Calculated properties

We ran r2SCAN+D3(BJ) on an atomically thin sheet of rhombohedral InSbSeTe2 (space group R3m) (2L) (remark: doubtful) and found that its ionization energy is 5.38 eV.
When the Cl_S defect (site 4 of 5) in trigonal ordered WS1.25Se0.75 (space group P3m1) (1 in every 15 substituted) is calculated with PET-OMat-S+D3(BJ) (machine-learned potential), the energy of substitution is 0.81 eV.
When rhombohedral ordered CdTe0.375S0.125Se0.5 (space group R3m) is calculated with PBE0@PBE, the calculated band gap is 1.77 eV.
We ran PBE+D3(BJ) on the Bi_Te defect in rhombohedral ordered GaTe0.5Se0.5 (space group R3m) (biaxially strained by -1% in the ordered crystal's own (0001) plane, 1 out of 7) and found that its lattice constant a is 3.899 angstrom, its c is 24.40 angstrom, its average distance from the dopant site to its 3 nearest neighbors is 2.691 angstrom and its relative variation of the volume per atom is -0.380 %.
When the (010) surface of FeNiB2 (space group Amm2) (7.3 Å film) is calculated with DFT (PBE), the electronic DOS in a window of about ±0.2 eV centered on the Fermi energy is 0.552 states/eV per atom, the spin polarization around the Fermi energy is -14.86 % and the largest local magnetic moment (spin contribution) is 2.116 μ_B.
We ran DFT (r2SCAN) on the As_Se defect (site 1 of 3) in trigonal ordered CdS0.5Se0.5 (space group P3m1) (1 in every 9 substituted) and found that its energy of substitution is 2.21 eV.
We ran MS2 on the (11-20) surface of rhombohedral ordered PbS0.5Se0.5 (space group R-3m) (8.6 Å thick film) and found that its calculated smallest valence-to-conduction band gap at the same k-point is 1.466 eV. Experimentally, bulk PbS0.5Se0.5 (alloy, Fm-3m) has a band gap of 0.33 eV (300 K).
We ran DFT (r2SCAN) on the (1 0 0) surface of orthorhombic NiPdCoSi6 (space group Imm2) (5.7 Å thick film) and found that its vacuum work function is 4.92 eV.
We ran optB86b-vdW on Pt2Co3Ni3 (space group C2/m) and found that its calculated band gap is 0.00 eV.
When the (10-10) surface of Zr2VN3 (space group P-3m1) (5.4 Å film) is calculated with DFT (PBEsol) (remark: doubtful: the gap is so narrow that the bands may be crossed or inverted), the calculated band gap is 0.12 eV.
When Ga substituting for Zn (next to 3 Sn and 7 Zn) in Zn3Sn (space group Pmmn) (8.33% Ga) is calculated with DFT (PBE), the electronic DOS in a window of about ±0.4 eV centered on the Fermi energy is 0.342 states/eV per atom.
When tetragonal ordered PtCuTe1.5S0.5 (space group I4/mmm) is calculated with SevenNet-l3i5 (machine-learned potential), the Hill shear modulus is 29.53 GPa, the Hill-averaged Young's modulus is 81.11 GPa, the maximum zone-centre vibrational frequency of the computational cell is 150.5 cm⁻¹, the isotropic Poisson ratio (VRH) is 0.373, the polycrystalline P-wave velocity is 3.878 km s⁻¹ and the transverse sound velocity v_t of the polycrystalline aggregate is 1.744 km s⁻¹.
We ran PBE0 on an atomically thin sheet of 3R-WS2 (1 layer thick) and found that its electron affinity (EA) is 3.39 eV.
We ran MACE-MPA-0 (machine-learned potential) on the (1 0 0) surface of tetragonal ordered Ga0.8Al0.2P0.2As0.8 (space group I-4m2) (6.0 Å thick film) and found that its γ_surf is 0.61 J/m².
When the (11-20) surface of trigonal ordered AlAs0.5P0.5 (space group P3m1) (7.8 Å thick film) is calculated with DFT (PBE), the electron affinity (EA) is 3.98 eV.
When a (110)-cut slab of AlAs (about 8 Å thick, with antimony in place of the outermost arsenic) is calculated with rVV10, the calculated band gap is 0.48 eV.
We ran DFT-LDA on triclinic ordered Ge1.5Sn0.5SiN4 (space group P1) (remark: doubtful) and found that its directionally averaged hole effective mass (harmonic mean) is 1.317 m0.
We ran DFT (PBE) on PdTeSe (space group P3m1) and found that its electronic DOS in a window of about ±0.2 eV centered on the Fermi energy is 0.430 states/eV per atom and its average electron speed at the Fermi level is 6.333 10⁵ m/s.
When Ni6Cu2AgIn3 (space group P-6m2) is calculated with PET-OMat-S (machine-learned potential), the cell volume per atom is 16.0 Å3/atom.
We ran SevenNet-0+D3(BJ) (machine-learned potential) on the V_N^0 defect in wurtzite AlN (space group P63mc) (supercell of 36 atoms, under nitrogen-rich conditions) and found that its formation energy is 6.07 eV.
When the (1 0 0) surface of orthorhombic ordered Cd0.5Hg0.5S (space group Pmn21) (6.3 Å thick film) is calculated with PET-MAD-S 1.6+D3(BJ) (machine-learned potential), the γ_surf is 0.46 J/m².
When the (100) surface of MgSc2Ga2 (space group P4/mbm) (14.5 Å film) is calculated with DFT (r2SCAN), the electronic DOS in a window of about ±0.2 eV centered on the Fermi energy is 0.706 states/eV per atom.
When an atomically thin sheet of ordered In0.5Ga0.5Se is calculated with DFT (PBEsol), the electron affinity (EA) is 4.03 eV.
When the (001) surface of GeO2 (space group I41/amd) (6.8 Å film) is calculated with DFT (PBEsol), the calculated band gap is 0.00 eV. Experiment gives bulk GeO2 (rutile, P42/mnm) a band gap of 4.68 eV (10 K, optical absorption).
When Ge-I is calculated with DFT (PBEsol), the cell volume per atom is 22.8 Å3/atom. Measurements on it find a volume of 22.64 Å³/atom (298 K, diffraction).
When the (11-20) surface of trigonal ordered Cd0.5Hg0.5Se (space group P3m1) (6.6 Å thick film) is calculated with hybrid DFT (HSE06), the ionization energy is 6.26 eV.
When CsCl-type CsBr is calculated with DFT (PBEsol), the calculated largest spacing between adjacent energy levels near the Fermi level is 4.426 eV and the calculated HOMO-LUMO energy gap ΔE_HL is 4.426 eV. Measurements on it find a band gap of 7.3 eV (CsCl type, mostly low-temperature values).
When Ge substituting for Sb in Na2Mg2SbAs (space group Pmma) (1 in 4) is calculated with DFT (PBEsol), the energy of substitution is 1.45 eV.
When the (11-20) surface of rhombohedral AlGaO3 (space group R3c) (4.9 Å thick film) is calculated with PBE+D3(BJ), the calculated smallest valence-to-conduction band gap at the same k-point is 2.167 eV. In the lab, AlGaO3 (alloy, R-3c) shows a band gap of 6.45 eV (film, XPS energy-loss onset).
When monoclinic Mo3ReSb2S4 (space group Pm) is calculated with MACE-MPA-0 (machine-learned potential), the Hill shear modulus is 50.65 GPa, the Hill-averaged Young's modulus is 125.4 GPa, the maximum zone-centre vibrational frequency of the computational cell is 392.9 cm⁻¹, the excess enthalpy over a mechanical mixture of P21/m Mo2SbS2 and P21/m Re2SbS2 is -5.581 meV/atom, the isotropic Poisson ratio (VRH) is 0.238 and the polycrystalline P-wave velocity is 4.466 km s⁻¹.
When the V_Si^0 defect (site 5 of 7) in triclinic Sn5Si7 (space group P1) (supercell of 24 atoms, under tin-rich conditions) is calculated with PET-MAD-S 1.6 (machine-learned potential), the formation energy is 2.56 eV.
When an atomically thin sheet of ordered InTe0.25S0.75 is calculated with PBE+D3(BJ) (remark: doubtful), the electron affinity (EA) is 3.72 eV.